Computed values

MgZn3Se4 in I-42m
functional: r²SCAN
calculated min. direct gap: 2.18 eV

Sr(NO3)2 in Pa-3
functional: r²SCAN
calculated min. direct gap: 4.40 eV

Sr2FeO3F in P4/nmm
functional: r²SCAN+U
calculated min. direct gap: 2.83 eV

Mn3Nb6O11 in P-3m1
functional: r²SCAN+U
calculated min. direct gap: 0.98 eV

epsilon-MoO3
functional: r²SCAN+rVV10
calculated min. direct gap: 3.20 eV
measured: MoO3 (orthorhombic alpha-MoO3, Pnma): smallest direct gap 3.2 eV (nanostructure, diffuse reflectance spectroscopy)

C6H24Ba2N2NiO24 in P-1
functional: r²SCAN+U+rVV10
calculated min. direct gap: 3.57 eV

NbP2S6 in P1
functional: r²SCAN+rVV10
calculated min. direct gap: 0.54 eV

Ba3YRu2O9 in P63/mmc
functional: r²SCAN
calculated min. direct gap: 0.83 eV

Sc2S3 in Fddd
functional: r²SCAN
calculated min. direct gap: 1.41 eV
measured: band gap 2.8 eV

Ba2ZnS3 in Pnma
functional: r²SCAN+rVV10
calculated min. direct gap: 2.37 eV
measured: band gap 3.18 eV (powder, optical absorption spectrum)

RbTlSnS2 in C2/m
functional: r²SCAN+rVV10
calculated min. direct gap: 1.25 eV
calculated band gap including spin-orbit coupling: 1.09 eV

Y6WO12 in R-3
functional: r²SCAN
calculated min. direct gap: 3.55 eV
calculated band gap including spin-orbit coupling: 3.40 eV